## C2INO in P-1, #2, at a pressure of 4 GPa
r²SCAN+D3(BJ) results
computed min. direct gap: 1.320 eV

## francium cesium lead fluoride (FrCsPb2F6) in Fm-3m, #225, -2.4% (111) biaxial strain
PET-MAD-S 1.6 (machine-learned potential) results
strain-induced change in total energy: 4.033 meV atom⁻¹
average in-plane stress (tensile positive): -1.152 GPa

## zirconium niobium antimonide (ZrNbSb) in I4/mmm, #139
PET-MAD-S 1.6 (machine-learned potential) results
atomic volume: 21.1 Å^3/atom

## calcium silver rhodium hydride (CaAgRhH6) in F-43m, #216
PET-OMAD-S (machine-learned potential) results
E_f: -0.36 eV/atom

## Ba2AlTaO6 in Fm-3m
HSEsol results
atomic volume: 12.3 Å^3/atom

## Ag3SiF7 in Cm, #8
GW (G0W0 from r²SCAN) results
computed electronic band gap: 3.65 eV

## α-gallium mononitride, -1.2% strain applied along the [1-100] axis
GFN1-xTB (tight binding) results
strain-induced change in total energy: 0.855 meV atom⁻¹
σ_uniaxial (tensile > 0): -1.762 GPa

## MoSnS2Se2 in P3m1, #156
TASK results
average DOS within approximately ±0.4 eV of the Fermi level: 0.298 states/eV per atom

## titanium indium oxide (Ti3InO) in Pm-3m, #221
PBEsol results
average DOS within approximately ±0.4 eV of the Fermi level: 1.179 states/eV per atom
spin polarisation near the Fermi level: 6.21 %
maximum local spin moment: 0.344 μB

## Pt2PbSrBa2O6 in Cm, #8, +1.6% (010) biaxial strain, out-of-plane dimension fixed
r2SCAN results
computed electronic band gap: 0.71 eV

## intermetallic ZrAuCuSn in F-43m, #216
PBEsol results
remark: doubtful: the cell is unstable against strain in DFT
elastic modulus C11: 111.7 GPa
elastic modulus C12: 133.8 GPa
elastic modulus C44: 24.49 GPa

## Mg2GeSiN4 in I-4
PBEsol results
computed min. direct gap: 3.499 eV

## strontium calcium telluride (SrCa2Te3) in P-3m1, #164
PET-OMat-S+D3(BJ) (machine-learned potential) results
remark: without LO-TO splitting
highest optical phonon frequency at Γ: 219 cm⁻¹

## AlN in Fm-3m, -3% biaxial strain in the (110) plane, other dimensions held
GW (G0W0 from LDA) results
computed min. direct gap: 8.130 eV
observed: AlN (F-43m): smallest direct gap 5.93 eV (film, spectroscopic ellipsometry)

## intermetallic YAu2Al2 in I4/mmm, #139
optB88-vdW results
E_f: -0.72 eV/atom

## silver cadmium vanadium telluride (Ag2CdVTe4) in I-42m, #121, -1.5% uniaxial deformation along [001], cell otherwise fixed
r2SCAN results
mean nearest-neighbour distance: 2.657 Å
shortest V–neighbor distance in the first coordination shell: 2.578 Å
distance from vanadium to the furthest atom in its first coordination sphere: 2.578 Å